At the GGA-PBEsol level, a (010)-oriented surface of Cu2NiPt in C2/m, #12 (6.6 Å thick film) shows a total magnetic moment per atom of 0.11 Bohr magnetons per atom.

At the r²SCAN+rVV10 level, CuAu-type GaInP2 shows a calculated widest gap in the density of states around E_F of 1.402 eV and a calculated gap between the highest occupied and lowest unoccupied levels of 1.402 eV. As measured, In0.5Ga0.5P (alloy) has a band gap of 1.99 eV (13 K, direct).

At the optB88-vdW level, a nanosheet of γ-gallium monoselenide (layer number N = 1) shows a calculated VBM–CBM gap of 2.03 eV. In experiments on GaSe (R3m), the band gap is 2.3 eV (film, doped, 3 layers, 77 K, Scanning tunnelling spectroscopy).

According to revPBE, Ti substituting for Ga (site 1 of 2) in GaAl2N3 in Pm (1 in 4) (remark: doubtful: the moment doesn't fit the electron count, so bands are partly filled on this k-mesh) has a total spin magnetic moment of the cell of 0.812 Bohr magnetons and a largest atomic spin magnetic moment of 0.501 Bohr magnetons.